Computed values

compound & symmetry & system & measured & functional & remark & result \\
\hline
Al$_2$Se$_5$ & I4/m & - & - & r²SCAN+D4 & - & mean electronic relative permittivity 8.183; long-wavelength refractive index (mean over directions) 2.861; birefringence (extraordinary less ordinary index) -0.723 \\
ordered Ga$_{0.5}$Al$_{0.5}$Sb & P3m1 & - & - & GW (G0W0@PBE) & - & calculated band gap 0.74 eV \\
ordered Cs$_{0.5}$Rb$_{0.5}$ZnP & P$\bar{3}$m1 & - & - & r²SCAN & - & hole mass (harmonic mean over directions) 0.219 m_e \\
HfZrCN & Pmma & - & - & r²SCAN & - & electron-phonon coupling constant λ 0.989; electrons' mean free path at 300 K 3.562 nm \\
YCuZn$_5$ & P4/mmm & - & - & vdW-DF-C09 & - & volume 16.5 Å³/atom \\
FrBiF6 & R-3 & - & - & GGA-PBEsol & doubtful & hole mass (harmonic mean over directions) 3.720 m_e \\
ordered Hg$_{0.25}$Zn$_{0.75}$S$_{0.5}$Te$_{0.5}$ & R3m & - & - & B1WC & - & calculated band gap 0.15 eV \\
bct Si & I4/mmm & at 2 GPa & Si (Fd-3m) at ambient pressure: volume 20.02 Å³/atom (298 K, diffraction) & r²SCAN & - & volume 20.8 Å³/atom \\
ZrAuCd$_2$ & P4/mmm & - & - & HSE & - & bulk modulus 100 GPa \\
Pb$_4$CdSTe$_4$ & R$\bar{3}$m & at 8 GPa & - & r²SCAN & - & volume 27.9 Å³/atom \\
Na$_2$HfTeO$_6$ & R$\bar{3}$ & - & - & HSE & - & calculated band gap 4.96 eV \\
MoRu & Pm$\bar{3}$m & - & - & PET-OMat-S (machine-learned potential) & - & energy of formation 0.34 eV/atom \\